DFT results

Within SOGGA, substitutional chlorine on the oxygen site (Cl_O) (1-fold site) in a sheet of CuO4S (on 1 of 16 sublattice sites) (remark: not the ground state; doubtful) is found to have a work function φ of 6.39 eV. Within r²SCAN-L, a (11-20)-oriented surface of NiSn (P6_3/mmc, No. 194) (d_slab = 13.7 Å) is found to have a work function φ of 4.49 eV. A (110)-oriented surface of FeSi2 (Fm-3m, No. 225) (d_slab = 5.7 Å) was studied in WC, where its work function φ equals 4.83 eV. When FeSi2 (Cmce) is measured, the work function is 4.7 eV (film, ultraviolet photoelectron spectroscopy). Within HSE, a (11-20)-oriented surface of AuBiIn (P6_3mc, No. 186) (d_slab = 6.7 Å) is found to have a work function φ of 4.43 eV. Within GGA-PBEsol, a (100)-oriented surface of Cu3Ge2Sr (C2/m, No. 12) (d_slab = 7.1 Å) is found to have a work function φ of 3.73 eV. Within r²SCAN, the (010) surface of Y6SiTe3S2 (C2/m) (12.2 Å film) is found to have a work function φ of 2.70 eV. A (001)-oriented surface of NSc2Zn (Cmcm, No. 63) (d_slab = 4.4 Å) was studied in HSE, where its work function φ equals 2.75 eV. A (110)-oriented surface of PdPt3W2 (Pmm2, No. 25) (d_slab = 9.0 Å) was studied in HSE, where its work function φ equals 5.34 eV.